Calculated properties

Task: estimate the PET-MAD-S 1.6 (machine-learned potential) result for trigonal InGa2B3N3P3 [P31m, No. 157].
Answer: volume 12.4 Å³ per atom

Task: estimate the GGA-PBEsol result for NiAl5 [P2/m].
Answer: volume 14.6 Å³ per atom

Q: What does PET-OMat-S (machine-learned potential) give for tetragonal Hf2Nb2C2PN [I4/mmm, No. 139]?
A: The volume is 13.2 Å³ per atom.

Q: What does MACE-MPA-0 (machine-learned potential) give for tetragonal K4OI2 [I4/mmm, No. 139]?
A: The volume is 36.0 Å³ per atom.

Task: estimate the GGA-PBE result for orthorhombic BaCl2 [Pnma].
Answer: volume 30.4 Å³ per atom
Experiment gives it a volume of 29.24 Å³/atom (diffraction).

Task: estimate the SevenNet-0 (machine-learned potential) result for orthorhombic tridymite (SiO2) [C2221].
Answer: volume 15.7 Å³ per atom
Experimentally, it has a volume of 15.08 Å³/atom (diffraction).

Q: What does PBE+D3 give for Li2AgSn2 [I41/amd]?
A: The volume is 20.7 Å³ per atom.

Q: What does PBE+D3(BJ) give for rhombohedral indium monotelluride [R3m, No. 160]?
A: The volume is 34.8 Å³ per atom.
Experimentally, InTe (Fm-3m) has a volume of 29.22 Å³/atom (diffraction).

Task: estimate the LDA result for hexagonal potassium phosphide [P63/mmc, No. 194].
Answer: volume 31.5 Å³ per atom

Task: estimate the PBE+D3(BJ) result for Sb6STe8 [C2/m].
Answer: volume 30.6 Å³ per atom

Q: What does GGA-PBEsol give for tetragonal hafnium orthosilicate [I41md, No. 109]?
A: The volume is 10.1 Å³ per atom.
Experimentally, HfSiO4 (I41/amd) has a volume of 10.73 Å³/atom (diffraction).

Q: What does LDA give for r-boron nitride?
A: The volume is 8.6 Å³ per atom.
Experiment gives BN (F-43m) a volume of 5.91 Å³/atom (diffraction).

Q: What does SevenNet-0 (machine-learned potential) give for monoclinic yttrium indium oxide [Pm, No. 6]?
A: The volume is 13.4 Å³ per atom.
As measured, YInO3 (P63cm) has a volume of 13.86 Å³/atom (diffraction).

Q: What does PET-OMat-S+D3(BJ) (machine-learned potential) give for monoclinic MoSSe [Cm, No. 8]?
A: The volume is 18.6 Å³ per atom.

Task: estimate the GGA-PBEsol result for TaW3 [Fm-3m].
Answer: volume 16.1 Å³ per atom

Task: estimate the PET-MAD-S 1.6 (machine-learned potential) result for monoclinic Ga3Sb2As [Cm, No. 8].
Answer: volume 26.8 Å³ per atom

Q: What does PET-OMat-S (machine-learned potential) give for ZrTiSi2O8 [P1]?
A: The volume is 19.3 Å³ per atom.

Q: What does SevenNet-0 (machine-learned potential) give for tetragonal CdCuF4 [I4/mcm, No. 140]?
A: The volume is 12.9 Å³ per atom.
Experiment gives it a volume of 12.21 Å³/atom (293 K, diffraction).

Task: estimate the PET-OMat-S (machine-learned potential) result for monoclinic ordered AlSb0.25P0.25As0.5 [Pm, No. 6].
Answer: volume 24.3 Å³ per atom

Task: estimate the GFN1-xTB (tight binding) result for monoclinic GeCSi14 [Pm, No. 6].
Answer: volume 20.5 Å³ per atom

Q: What does PET-OMat-S+D3(BJ) (machine-learned potential) give for cubic lithium sulphide?
A: The volume is 14.3 Å³ per atom.
Experiment gives Li2S (Fm-3m) a volume of 15.62 Å³/atom (diffraction).

Task: estimate the MACE-MPA-0 (machine-learned potential) result for monoclinic aluminium phosphate [P21, No. 4].
Answer: volume 16.4 Å³ per atom
In experiments on AlPO4 (P3221), the volume is 12.88 Å³/atom (298 K, diffraction).

Q: What does MACE-MPA-0 (machine-learned potential) give for tetragonal SrNi2As2 [I4/mmm, No. 139]?
A: The volume is 17.9 Å³ per atom.

Q: What does GGA-PBEsol give for M-carbon (C)?
A: The volume is 5.9 Å³ per atom.
Experimentally, C (Fd-3m) has a volume of 5.67 Å³/atom (323 K, diffraction).